| Formula | Symmetry | System | Theory | Remark | Result | experimental value |
|---|---|---|---|---|---|---|
| K2NaInP2 | C2/c | - | DFT (PBEsol) | - | lattice constant a 9.315 Å; lattice parameter b 14.83 Å; c-axis lattice parameter 6.590 Å | - |
| Sc2FeSiGe | C2/m | - | DFT (r2SCAN) | - | lattice constant a 9.886 Å; lattice parameter b 3.976 Å; c-axis lattice parameter 9.511 Å; density 4.978 g/cm3; average nearest-neighbor distance 2.480 Å; lattice angle β of the conventional cell 118.4 degrees | - |
| LiCd2GaSe4 | I-4 | Pb substituting for Li, 1 in 4 | DFT (r2SCAN) | - | lattice constant a 6.006 Å; c-axis lattice parameter 12.03 Å; average distance from the dopant site to its 4 nearest neighbors 2.910 Å; relative change in mean atomic volume 5.060 % | - |
| L10 PdHg | - | point defect Au_Pd, 25% Au substitution | DFT (r2SCAN) | doubtful | lattice constant a 3.023 Å; c-axis lattice parameter 3.971 Å | - |
| MoNiSi | Pnma | - | DFT (r2SCAN) | - | lattice constant a 6.008 Å; lattice parameter b 3.583 Å; c-axis lattice parameter 6.996 Å; density 8.058 g/cm3; average nearest-neighbor distance 2.362 Å; minimum distance between any two atoms 2.264 Å | - |
| ZrGa2-type TiAl2 | - | point defect Pt_Al (site 1 of 3), 1-in-24 replacement | DFT (r2SCAN) | - | lattice constant a 3.913 Å; lattice parameter b 12.11 Å; c-axis lattice parameter 3.966 Å; average distance from the dopant site to its 12 nearest neighbors 2.780 Å; relative change in mean atomic volume -0.347 % | - |
| Li3Tl | Fm-3m | - | DFT (r2SCAN) | - | lattice constant a 6.641 Å | a = 6.671 Å (diffraction) |
| PdTl2Br2Cl4 | I4/mmm | - | DFT (r2SCAN) | - | lattice constant a 7.055 Å; c-axis lattice parameter 9.965 Å; density 5.469 g/cm3; average nearest-neighbor distance 2.628 Å; minimum distance between any two atoms 2.328 Å | - |